Calculations on CrTaC₂ (P4/mmm, no. 123) with GGA-PBE yield a volume of 10.3 Å³/atom.
With PW91, we obtain for AlH3 (R-3c) (-1.6% biaxial strain in the (0001) plane) a theoretical smallest direct gap of 2.375 eV. In the lab, unstrained AlH3 (R-3c) shows an optical gap of 3.72 eV (powder, UV-vis diffuse reflectance absorption edge).
Calculations on Al₂Cu (P3̄m1, no. 164) (+0.5% [11̄00] uniaxial strain) with revPBE (remark: without LO-TO splitting) yield a top optical phonon of 343 cm-1.
With GGA-PBEsol, we obtain for SnSSe (Cc) (+1.6% uniaxial strain along [010]) a theoretical smallest direct gap of 1.318 eV.
Calculations on a 2D sheet of MgCdCl₄ with DFT-LDA yield an electron affinity of 4.07 eV.
With PET-OMat-S (machine-learned potential), we obtain for In₂PtBi₂ (C2/c, no. 15) (ε_biax = +1.2% in the (001) plane) a volume of 26.8 Å³/atom.
With r²SCAN+D3(BJ), we obtain for SC16 GaAs (ε_biax = -3% in the (111) plane) a volume of 19.9 Å³/atom. When unstrained GaAs (F-43m) is measured, the volume is 22.59 Å³/atom (diffraction).
With DFT-LDA, we obtain for CsRb₃I₂Br₂ (I4/mmm, no. 139) an energy of formation of -1.87 eV/atom.
Calculations on NbTaC₂ (P4/mmm, no. 123) (in the HfTaC₂ lattice) with GGA-PBEsol (remark: without LO-TO splitting) yield a top optical phonon of 570 cm-1.
With GFN1-xTB (tight binding), we obtain for In2PAs (P-4m2) (+6.75% shear strain between [001] and [100]) an energy relative to the unstrained cell of 9.309 meV/atom and a shear stress of 1.661 GPa.
Calculations on Cd₃SSe₂ (Cm, no. 8) with vdW-DF-C09 yield a hole mass (harmonic mean over directions) of 0.255 m_e.
Calculations on ZnMnAs (P4/nmm, no. 129) with r²SCAN yield a density of states within about 0.4 eV of the Fermi level of 0.565 states/eV per atom and a largest spin moment on one atom of 3.843 μB.
With revPBE, we obtain for PbHgO2 (Pmma) (remark: doubtful: it relaxed to a cell whose proportions differ from the given one's by over 8%) an energy of formation of -0.59 eV/atom.
Calculations on a 2D sheet of Al₂Se₂Te with HSE (remark: doubtful: this k-mesh is coarse for a metal) yield a work function of 5.22 eV.
Calculations on Cu4Cl3Br (P3m1) with PET-MAD-S 1.6 (machine-learned potential) yield an elastic constant C44 of 8.30 GPa, a Poisson's ratio (Hill average) of 0.415, a longitudinal speed of sound in a polycrystal of 3.959 km/s, a transverse speed of sound in a polycrystal of 1.508 km/s and an elastic Debye temperature of 187.7 K.
With GGA-PBEsol, we obtain for RhCuAl₄ (P4/mmm, no. 123) a density of 4.626 g/cm³, a mean distance to the nearest neighbour of 2.524 Å, a lattice constant a of 4.240 Å, a lattice constant c of 5.479 Å and a mean distance from the Rh site to its 10 nearest neighbours of 2.567 Å.
With PET-OMat-S (machine-learned potential), we obtain for Fe₆CuSn₄ (R3̄m, no. 166) (under 5 GPa pressure) a volume of 15.1 Å³/atom.
Calculations on LiMnO₂ (C2/m, no. 12) (under 10 GPa pressure) with GGA-PBEsol yield a largest spin moment on one atom of 3.510 μB. Experimentally, LiMnO2 (Pmmn) has an ordered moment of 3.69 μB (for Mn, at 11 K, by neutron diffraction, on a powder).
With PBE+D3(BJ), we obtain for TiSnS₄ (P3̄m1, no. 164) (ε_biax = +1.6% in the (0001) plane) (remark: doubtful: the gap is so narrow that the bands may be inverted) a mean electron mass of 0.73 m_e.
With PET-OMAD-S (machine-learned potential), we obtain for HfTaCN (P4/mmm) a lowest optical phonon at the zone centre (negative if imaginary) of 131.5 cm⁻¹.
With r²SCANh, we obtain for TiSiO₄ (P6₃, no. 173) (in the GeSiO₄ lattice) a theoretical smallest direct gap of 5.742 eV.
Calculations on PbGe (F-43m) with PW91 yield a density of states within about 0.2 eV of the Fermi level of 0.174 states/eV per atom and a mean Fermi velocity of 8.158 10⁵ m/s.
With GGA-PBE, we obtain for Sc₆AlN₇ (C2/m, no. 12) a lattice constant a of 9.957 Å, a lattice constant b of 4.480 Å, a lattice constant c of 7.042 Å, a density of 4.216 g/cm³, a mean distance to the nearest neighbour of 2.191 Å and a β of the conventional cell of 98.15 °.
Calculations on HfZrN₂ (P3m1, no. 156) (under 6 GPa pressure) with GGA-PBEsol yield a volume of 11.3 Å³/atom.